[DFT (LDA)] Ti4O5 [I4/m]: computed VBM–CBM gap = 0.00 eV
[rSCAN] 2H-tungsten ditelluride, 2D form, 2 ML: computed VBM–CBM gap = 1.12 eV [lab value: WTe2 (1T', 6-layer polytype): band gap 0.06 eV (quantum spin Hall monolayer on bilayer graphene/6H-SiC, ARPES)]
[DFT-PBEsol] AlGaSb2 [P-4m2]: computed VBM–CBM gap = 0.40 eV
[revPBE+D3(BJ)] wurtzite indium phosphide: computed VBM–CBM gap = 0.60 eV [lab value: InP (P63mc): band gap 1.42 eV (nanostructure, 300 K, photoluminescence)]
[HSE06@PBE] AlBN2 [P3m1]: computed VBM–CBM gap = 5.57 eV
[DFT-PBEsol] Na4CrSO8 [Amm2]: computed VBM–CBM gap = 2.75 eV
[HSEsol] KNaTe [F-43m]: computed VBM–CBM gap = 2.70 eV
[DFT-HSE06] PbZnSSe [P3m1], (11-20) face, 7.9 Å thin film (remark: doubtful: the cells may differ in a second way, such as a distortion that only some of them made, so their differences needn't come from the stated change): computed VBM–CBM gap = 2.24 eV